[SOGGA] monoclinic NaSnCl3 in Pm, monoclinic: hole conductivity effective mass (directional harmonic mean) = 1.442 m_e
[DFT (r2SCAN)] tetragonal Pt2Pd3Cu in P4/mmm, tetragonal, under uniaxial strain of +1.6% in the [100] direction: mean atomic volume = 14.5 Å³ per atom
[HISS] InCu3Se2 in C2/m: calculated energy gap = 1.01 eV
[DFT (r2SCAN)] trigonal CsLiHgF6 in P-31m, trigonal: calculated energy gap = 0.00 eV
[hybrid DFT (HSE06)] trigonal RbFeO6I in P312, trigonal, at 10 GPa: net magnetic moment μ = 0.22 μB per atom
[PBEsol+SOC] MnPt4Fe5 in P4/m: net magnetic moment μ = 1.84 μB per atom
[DFT-PBEsol] orthorhombic MgSbF5 in Immm, orthorhombic: lowest zone-centre optic mode frequency (negative when imaginary) = -181.0 cm-1, mean high-frequency relative permittivity = 2.676, polarization-averaged long-wavelength refractive index = 1.636
[HSE06@PBE] TaNbN2 in Imm2: calculated energy gap = 0.86 eV
[rVV10] rhombohedral COTe in R3m, rhombohedral, uniaxially strained by +2% along [11-20], zero transverse strain: total energy per atom referenced to zero strain = 0.390 meV per atom, uniaxial stress (tension positive) = 0.231 GPa
[DFT-PBEsol] V3IrNi3Si5 in R3m: mean atomic volume = 13.8 Å³ per atom
[DFT (r2SCAN)] monoclinic Ti4CoNi3 in Cm, monoclinic, Cm-ordered, unlike-pair fraction 25%: mean atomic volume = 13.3 Å³ per atom
[HISS] orthorhombic Fe5Al3 in Cmmm, orthorhombic, under uniaxial strain of +1.5% in the [001] direction: calculated energy gap = 0.00 eV
[DFT-PBEsol] monoclinic BaIn2O4 in P21/m, monoclinic, (100) in-plane biaxial strain of +1.6%, no out-of-plane cell relaxation (remark: doubtful): hole conductivity effective mass (directional harmonic mean) = 1.748 m_e
[DFT-PBEsol] Fe3C in P6322, -1.5% biaxial strain in the (0001) plane: lattice strain Δd/d0 of the (0001) planes = 1.378 %
[DFT (r2SCAN)] rhombohedral SrSnZr2O6 in R3, rhombohedral: bulk elastic modulus = 76 GPa
[DFT (r2SCAN)] WTi2IrO8 in Cmm2: lattice constant a = 6.622 Å, b-axis length = 6.663 Å, cell parameter along the c axis = 5.889 Å, calculated density = 7.666 g/cm³, ⟨dNN⟩ = 1.943 Å, shortest Ti–X distance (X in the first shell) = 1.886 Å
[LDA+U] tetragonal LiZn2GaO4 in I-42m, tetragonal: mean atomic volume = 10.9 Å³ per atom
[DFT-PBEsol] AlBiTe in Cmc21: DOS within ~0.2 eV of EF = 0.212 states/eV per atom
[PBEsol+D3] C12H14N4O6Hg in P-1: electron effective mass = 1.79 m_e
[DFT (r2SCAN)] rhombohedral In3Se3S in R-3m, rhombohedral: lattice constant a = 8.065 Å, cell parameter along the c axis = 19.95 Å, calculated density = 5.439 g/cm³, ⟨dNN⟩ = 2.658 Å
[r²SCAN+SOC] TaVSi in P-62m: net magnetic moment μ = 0.41 μB per atom
[DFT (r2SCAN)] RbMnBi in P4/nmm (remark: not the ground state): DOS within ~0.2 eV of EF = 0.262 states/eV per atom, near-EF spin polarization = -76.03 %, maximum local spin moment = 4.437 μB [expt.: ordered moment = 4.24 μB (for Mn, at 4.2 K, by neutron diffraction, on a powder)]
[DFT-PBEsol] wollastonite-type CaGeO3: mean atomic volume = 14.4 Å³ per atom [expt.: volume = 14.31 Å³/atom (diffraction)]
[MACE-MPA-0 (machine-learned potential)] tetragonal SrPdCuAsSb in P4/nmm, tetragonal: bulk elastic modulus = 63 GPa